Simulation summary

According to DFT-PBEsol, Au1 F6 Fe1 in R-3 (biaxial ε∥ = -0.8%, (10-10) plane) (remark: without LO-TO splitting) has a highest optical phonon frequency at Γ of 506 cm^-1.
According to rev-vdW-DF2, B1 F1 S1 in P3m1 (remark: without LO-TO splitting) has a highest optical phonon frequency at Γ of 1186 cm^-1.
At the DFT-PBEsol level, Ag2 Hg1 S3 Se1 Si1 in Cm (remark: without LO-TO splitting) shows a highest optical phonon frequency at Γ of 491 cm^-1.
At the DFT-PBEsol level, Cr1 Fe1 Ta2 in P4/mmm (remark: without LO-TO splitting) shows a highest optical phonon frequency at Γ of 302 cm^-1.
According to DFT-PBEsol, Ge2Sn2SSe3 in Pmm2 (remark: without LO-TO splitting) has a highest optical phonon frequency at Γ of 195 cm^-1.
At the DFT-PBEsol level, post-perovskite CaRuO3 (remark: without LO-TO splitting) shows a highest optical phonon frequency at Γ of 660 cm^-1.
According to SevenNet-l3i5+D3(BJ) (machine-learned potential), Au1 Cs2 Na1 O1 in P4/mmm (remark: without LO-TO splitting) has a highest optical phonon frequency at Γ of 422 cm^-1.
At the PET-OMAD-S (machine-learned potential) level, CsLiPdF6 in P312 (remark: without LO-TO splitting) shows a highest optical phonon frequency at Γ of 588 cm^-1.
According to HSE12s, 1T-PdSe2 in P-3m1 (under an applied pressure of 15 GPa) (remark: without LO-TO splitting) has a highest optical phonon frequency at Γ of 267 cm^-1. Measurements on PdSe2 (orthorhombic puckered pentagonal layered, Pbca) at ambient pressure find a highest zone-centre phonon of 271.5 cm⁻¹ (300 K, Raman).
At the DFT-r2SCAN level, Ag3 Na3 Sb2 in R-3m (uniaxial strain ∥ [0001]: +2%, transverse dimensions constant) (remark: without LO-TO splitting) shows a highest optical phonon frequency at Γ of 215 cm^-1.
At the HSE06+D3(BJ) level, N1 O1 S2 in P-1 (under an applied pressure of 4 GPa) (remark: without LO-TO splitting) shows a highest optical phonon frequency at Γ of 1248 cm^-1.
At the PET-OMat-S (machine-learned potential) level, Al1 Hf1 Nb1 in Imma (remark: doubtful: it relaxed to a cell whose proportions differ from the given one's by over 8%; without LO-TO splitting) shows a highest optical phonon frequency at Γ of 464 cm^-1.
According to rVV10, Br4 Ga1 Hg1 in P-1 (under an applied pressure of 3 GPa) (remark: without LO-TO splitting) has a highest optical phonon frequency at Γ of 280 cm^-1.
According to GAM, HfSiO4 in P63mc (remark: without LO-TO splitting) has a highest optical phonon frequency at Γ of 1102 cm^-1. In the lab, HfSiO4 (I41/amd) shows a highest zone-centre phonon of 1022 cm⁻¹ (powder, Raman spectroscopy).
At the DFT-PBEsol level, SrIrZn2 in R3m (-4.5% biaxial strain in the (0001) plane, other dimensions held) (remark: without LO-TO splitting) shows a highest optical phonon frequency at Γ of 290 cm^-1.
According to DFT-PBEsol, Ba2 O4 Ta1 in I4/mmm (under an applied pressure of 2 GPa) (remark: without LO-TO splitting) has a highest optical phonon frequency at Γ of 576 cm^-1.
According to PET-OMAD-S (machine-learned potential), ordered Mg0.5Zn0.5Cu in Fm-3m (remark: without LO-TO splitting) has a highest optical phonon frequency at Γ of 289 cm^-1.
At the DFT (LDA) level, CdSbP in C2 (+1.5% uniaxial strain along [100]) (remark: without LO-TO splitting) shows a highest optical phonon frequency at Γ of 422 cm^-1.
According to DFT-r2SCAN, In5P4Sb in Cm (+3% uniaxial strain along [100], other dimensions held) (remark: without LO-TO splitting) has a highest optical phonon frequency at Γ of 315 cm^-1.
According to DFT-r2SCAN, ordered Mg0.75Cd0.25O in Cmmm (remark: without LO-TO splitting) has a highest optical phonon frequency at Γ of 594 cm^-1.
At the AM05 level, TiPd2 in I4/mmm (-3% uniaxial strain along [001]) (remark: without LO-TO splitting) shows a highest optical phonon frequency at Γ of 223 cm^-1.
According to DFT-r2SCAN, Mg6 O8 Zr1 in Fm-3m (remark: without LO-TO splitting) has a highest optical phonon frequency at Γ of 689 cm^-1.
According to SevenNet-0 (machine-learned potential), Ag1 Al2 Cu1 in Cm (remark: without LO-TO splitting) has a highest optical phonon frequency at Γ of 308 cm^-1.
At the rev-vdW-DF2 level, Te2P2Se in R-3m (remark: without LO-TO splitting) shows a highest optical phonon frequency at Γ of 315 cm^-1.
According to DFT-r2SCAN, SrHgO2 in P63/mmc (on the lattice of CaHgO2) (remark: without LO-TO splitting) has a highest optical phonon frequency at Γ of 816 cm^-1.
At the DFT-PBEsol level, Pd7 Tl1 in I4/mmm (remark: without LO-TO splitting) shows a highest optical phonon frequency at Γ of 212 cm^-1.
According to DFT-r2SCAN, cubic perovskite SrSiO3 (remark: without LO-TO splitting) has a highest optical phonon frequency at Γ of 635 cm^-1.
At the rVV10 level, S1 Te1 Ti1 in P3m1 (remark: without LO-TO splitting) shows a highest optical phonon frequency at Γ of 333 cm^-1.
At the DFT-PBEsol level, RbLiMgSe2 in I-4m2 (remark: without LO-TO splitting) shows a highest optical phonon frequency at Γ of 370 cm^-1.
At the MACE-MPA-0 (machine-learned potential) level, Ag1 Se2 Y1 in P2/m (remark: without LO-TO splitting) shows a highest optical phonon frequency at Γ of 195 cm^-1.
According to DFT-r2SCAN, wurtzite CdSe in P6_3mc (+2% (10-10) biaxial strain, out-of-plane dimension fixed) (remark: without LO-TO splitting) has a highest optical phonon frequency at Γ of 171 cm^-1.
According to Stillinger-Weber (force field), ordered HgSe0.75S0.25 in Amm2 (remark: without LO-TO splitting) has a highest optical phonon frequency at Γ of 343 cm^-1.